Task: estimate the DFT-PBEsol result for rock-salt RbBr (Fm-3m).
Answer: a-axis lattice constant 6.844 Å, calculated density 3.427 g/cm3 and mean NN distance 3.422 Å
As measured, it has a = 6.891 Å (293 K, X-ray back-reflection) and a density of 3.35 g/cm³ (cubic, 298 K).

Task: estimate the GFN1-xTB (tight binding) result for AlAs₃Ga₃Sb (Pmm2, orthorhombic).
Answer: average volume per atom 25 Å^3/atom

Q: What does DFT-r2SCAN give for boron nitride (BN) (P-6m2, hexagonal)?
A: The effective mass of electrons is 0.79 m0.

Q: What does DFT (LDA) give for cubic vanadium(II) oxide?
A: The magnetic moment is 0.0 μ_B/atom.

Q: What does DFT-PBEsol give for orthorhombic caustic soda?
A: The average volume per atom is 10 Å^3/atom.
Measurements on NaOH (P21/m) find a volume of 10.98 Å³/atom (diffraction).

Q: What does GFN1-xTB (tight binding) give for C₇Si₆Sn (R3m, rhombohedral)?
A: The effective mass of electrons is 0.75 m0.

Q: What does DFT-PBEsol give for N₄O₄Ta₃V (Cm, monoclinic)?
A: The average volume per atom is 13 Å^3/atom.

Q: What does DFT-PBE give for Ga₁₂Hf₂NbV (P4mm, tetragonal)?
A: The average volume per atom is 17 Å^3/atom.

Task: estimate the WC result for ordered Si₀.₅Ge₀.₂₅Sn₀.₂₅ (P-4m2, tetragonal) (remark: doubtful: the gap is so narrow that the bands may be crossed or inverted).
Answer: computed minimum direct band gap 0.150 eV

Q: What does DFT-PBE give for AlBa₄FeNb₂O₁₂ (Amm2, orthorhombic) (+3% uniaxial strain along [010])?
A: The average volume per atom is 14 Å^3/atom.

Task: estimate the PET-OMAD-S (machine-learned potential) result for AlGeHSr (P3m1, trigonal).
Answer: stiffness matrix element C44 40.75 GPa, Poisson's ratio ν_H in the Hill approximation 0.197, longitudinal sound velocity v_l (polycrystalline) 4.927 km/s, shear sound speed (polycrystalline) 3.025 km/s and Debye temperature (elastic) 374.4 K

Task: estimate the rev-vdW-DF2 result for NbMoS3Se (P3m1) (-1.2% biaxial strain in the (10-10) plane).
Answer: N(E) within ~0.2 eV of E_F 0.463 states/eV per atom, E_strained − E_unstrained 2.557 meV per atom and mean in-plane stress σ_∥ (positive = tensile) -1.591 GPa

Task: estimate the SevenNet-l3i5 (machine-learned potential) result for CoNiRuSi₆ (I4mm, tetragonal).
Answer: stiffness matrix element C44 58.49 GPa, Poisson's ratio ν_H in the Hill approximation 0.414, longitudinal sound velocity v_l (polycrystalline) 6.414 km/s, shear sound speed (polycrystalline) 2.461 km/s and Debye temperature (elastic) 347.3 K

Q: What does DFT-PBEsol give for GeO₈SiZr₂ (I-4, tetragonal)?
A: The formation energy from the elements is -2.9 eV per atom.

Q: What does DFT-PBEsol give for ordered Hf₀.₁₂₅Ti₀.₈₇₅N (P2/m, monoclinic)?
A: The calculated density is 6.773 g/cm3, the mean NN distance is 2.103 Å, the a-axis lattice constant is 5.205 Å, the unit-cell edge length b is 3.004 Å, the length of lattice vector c is 9.959 Å and the cell angle beta (conventional cell) is 99.94 deg.

Task: estimate the DFT-PBEsol result for Hf₂Mo (P-3m1, trigonal) (at 1 GPa).
Answer: computed band-gap energy 0.0 eV

Task: estimate the PBE+D3(BJ) result for MoS₈V₂W (Pmm2, orthorhombic) (-1.5% biaxial strain in the (010) plane).
Answer: a-axis lattice constant 3.097 Å, unit-cell edge length b 11.85 Å, length of lattice vector c 5.370 Å, calculated density 5.380 g/cm3, mean NN distance 2.343 Å and shortest Mo nearest-neighbour distance 2.376 Å

Task: estimate the DFT-PBE result for titanium orthosilicate (TiSiO₄) (Cmmm, orthorhombic) (+2% uniaxial strain along [001]).
Answer: lowest optical phonon frequency at Γ (imaginary shown as negative) 34.84 cm^-1

Task: estimate the DFT-PBEsol result for berlinite (aluminium orthophosphate) (P3₁21, trigonal) (+3% uniaxial strain along [11-20]).
Answer: E_strained − E_unstrained 1.516 meV per atom and longitudinal stress in uniaxial tension (+) or compression (−) 1.611 GPa

Task: estimate the DFT-PBE result for KTaO3 (Pm-3m) (-0.8% biaxial strain in the (001) plane).
Answer: average ε_∞ 5.330, mean long-wavelength refractive index 2.309 and n_e − n_o 0.006
In the lab, unstrained KTaO3 (Pm-3m) shows an electronic permittivity of 4.592. In the lab, unstrained KTaO3 (cubic perovskite, Pm-3m) shows a refractive index of 2.24 (at 633 nm, 298 K).

Task: estimate the DFT-PBEsol result for LiNa₅Se₆ (P-62m, hexagonal) (-1.6% uniaxial strain along [001]).
Answer: a-axis lattice constant 7.860 Å, length of lattice vector c 5.492 Å, calculated density 3.407 g/cm3, mean NN distance 2.697 Å, shortest Na nearest-neighbour distance 2.931 Å and longest Na–neighbour distance in the first coordination sphere 3.069 Å

Task: estimate the MACE-MPA-0 (machine-learned potential) result for IO₄PY₄ (C2/m, monoclinic).
Answer: G_VRH 36.18 GPa, VRH-averaged elastic modulus E 94.52 GPa, Poisson's ratio ν_H in the Hill approximation 0.306, longitudinal sound velocity v_l (polycrystalline) 5.027 km/s, shear sound speed (polycrystalline) 2.656 km/s and Debye temperature (elastic) 333.1 K

Task: estimate the DFT-r2SCAN result for L12 YAl3 (Pm-3m).
Answer: compression modulus 81 GPa

Q: What does HSE06@PBE give for α-anhydrous magnesium chloride?
A: The computed minimum direct band gap is 6.962 eV.
Experiment gives it a band gap of 9.2 eV.